First-principles data

| crystal | space group | measured | method | remark | result |
|---|---|---|---|---|---|
| F7 Mn1 Rb1 Zr1 | Cmcm | - | PBE | - | largest local moment 4.24 Bohr magnetons; volume magnetization μ0M 0.00 T; energy of the lowest non-ferromagnetic order relative to the ferromagnetic state -1 meV per magnetic atom |
| Eu1 K1 Mn2 O6 | P4/mmm | - | r2SCAN | - | largest local moment 6.07 Bohr magnetons; absolute DOS spin polarization at EF 98 % |
| Fe2 Ni1 O6 Tc1 | R3 | - | r2SCAN+U | - | largest local moment 3.91 Bohr magnetons; volume magnetization μ0M 0.11 T; energy of the lowest non-ferromagnetic order relative to the ferromagnetic state -218 meV per magnetic atom |
| Ra2FeMoO6 | I4/mmm | - | r2SCAN | the magnetic order is undecided | largest local moment 3.63 Bohr magnetons; volume magnetization μ0M 0.34 T; absolute DOS spin polarization at EF 100 %; energy of the lowest non-ferromagnetic order relative to the ferromagnetic state 1 meV per magnetic atom |
| CaN2 | Pa-3 | - | r2SCAN+rVV10 | - | largest local moment 0.35 Bohr magnetons; volume magnetization μ0M 0.00 T; energy of the lowest non-ferromagnetic order relative to the ferromagnetic state -30.3 meV per magnetic atom |
| Fe1 Nb2 O6 | C2/m | Fe1 Nb2 O6 (Pbcn): ordered moment = 3.87 μB (for Fe, 4.2 K) | r2SCAN+U | - | largest local moment 3.53 Bohr magnetons; volume magnetization μ0M 0.00 T; energy of the lowest non-ferromagnetic order relative to the ferromagnetic state -5 meV per magnetic atom |
| Co3 Ni1 O8 Zn1 | P-1 | - | r2SCAN+U | the magnetic order is undecided | largest local moment 0.98 Bohr magnetons; volume magnetization μ0M 0.09 T; energy of the lowest non-ferromagnetic order relative to the ferromagnetic state 0.0 meV per magnetic atom |
| K1 Mn1 O2 | C2/m | - | r2SCAN+U+rVV10 | - | largest local moment 3.33 Bohr magnetons; volume magnetization μ0M 0.00 T; energy of the lowest non-ferromagnetic order relative to the ferromagnetic state -48.1 meV per magnetic atom |
| Fe3Ni | P4/mmm | - | r2SCAN | - | largest local moment 3.02 Bohr magnetons; volume magnetization μ0M 2.33 T; absolute DOS spin polarization at EF 51 % |
| B2 Fe1 Mn1 | Pmc21 | B2 Fe1 Mn1 (alloy, Pnma): saturation moment per atom = 0.6816 μB (magnetometry) | PBE | - | largest local moment 1.71 Bohr magnetons; volume magnetization μ0M 1.14 T; absolute DOS spin polarization at EF 64 %; energy of the lowest non-ferromagnetic order relative to the ferromagnetic state 74 meV per magnetic atom |
| V3O4 | I41md | - | r2SCAN+U | - | largest local moment 1.81 Bohr magnetons; volume magnetization μ0M 0.00 T; energy of the lowest non-ferromagnetic order relative to the ferromagnetic state -68 meV per magnetic atom |
| In1 Se6 U2 | Immm | - | r2SCAN | the magnetic order is undecided | largest local moment 2.02 Bohr magnetons; volume magnetization μ0M 0.00 T; absolute DOS spin polarization at EF 0.0 %; energy of the lowest non-ferromagnetic order relative to the ferromagnetic state -1 meV per magnetic atom |
| Cl11 Cr2 Na7 | C2 | - | r2SCAN+U | the magnetic order is undecided | largest local moment 3.45 Bohr magnetons; volume magnetization μ0M 0.20 T; energy of the lowest non-ferromagnetic order relative to the ferromagnetic state 0.0 meV per magnetic atom |
| H1 V2 | P42/mmc | - | r2SCAN | - | largest local moment 1.53 Bohr magnetons; volume magnetization μ0M 0.32 T; absolute DOS spin polarization at EF 35 %; energy of the lowest non-ferromagnetic order relative to the ferromagnetic state 54 meV per magnetic atom |
| Co1 F6 Pd1 Tl2 | P4/mmm | - | r2SCAN+U | - | largest local moment 2.60 Bohr magnetons; volume magnetization μ0M 0.00 T; energy of the lowest non-ferromagnetic order relative to the ferromagnetic state -196 meV per magnetic atom |
| Mn3 O10 S2 | P-1 | - | r2SCAN | - | largest local moment 3.92 Bohr magnetons; volume magnetization μ0M 0.00 T; energy of the lowest non-ferromagnetic order relative to the ferromagnetic state -8.3 meV per magnetic atom |
| FeOCl·2H2O | Cmc21 | - | r2SCAN+rVV10 | - | largest local moment 3.55 Bohr magnetons; volume magnetization μ0M 0.00 T; energy of the lowest non-ferromagnetic order relative to the ferromagnetic state -277 meV per magnetic atom |
| CdMnCrO4 | P4122 | - | r2SCAN+U | - | largest local moment 3.38 Bohr magnetons; volume magnetization μ0M 0.00 T; energy of the lowest non-ferromagnetic order relative to the ferromagnetic state -13 meV per magnetic atom |
| La1 Mg2 Ni9 | R-3m | - | r2SCAN | - | largest local moment 0.45 Bohr magnetons; volume magnetization μ0M 0.23 T; absolute DOS spin polarization at EF 50 %; energy of the lowest non-ferromagnetic order relative to the ferromagnetic state 12 meV per magnetic atom |
| Fe1 Rh2 Ti1 | Fm-3m | - | PBE | - | largest local moment 3.12 Bohr magnetons; volume magnetization μ0M 0.80 T; absolute DOS spin polarization at EF 85 %; energy of the lowest non-ferromagnetic order relative to the ferromagnetic state 62 meV per magnetic atom |
| Ca2 Co1 O6 Sn1 | P21/c | - | PBE | - | largest local moment 0.74 Bohr magnetons; volume magnetization μ0M 0.00 T; energy of the lowest non-ferromagnetic order relative to the ferromagnetic state -1 meV per magnetic atom |
| Ca2MnGaO5 | Ima2 | - | r2SCAN | - | largest local moment 3.29 Bohr magnetons; volume magnetization μ0M 0.42 T; absolute DOS spin polarization at EF 100 %; energy of the lowest non-ferromagnetic order relative to the ferromagnetic state 9 meV per magnetic atom |
| F3 Fe2 Li2 O8 S2 | P1 | - | r2SCAN+U | the magnetic order is undecided | largest local moment 4.03 Bohr magnetons; volume magnetization μ0M 0.05 T; energy of the lowest non-ferromagnetic order relative to the ferromagnetic state -19 meV per magnetic atom |
| Al1 Fe1 O6 Sr2 | Fm-3m | - | r2SCAN+U | - | largest local moment 2.70 Bohr magnetons; volume magnetization μ0M 0.00 T; absolute DOS spin polarization at EF 0.0 %; energy of the lowest non-ferromagnetic order relative to the ferromagnetic state -5 meV per magnetic atom |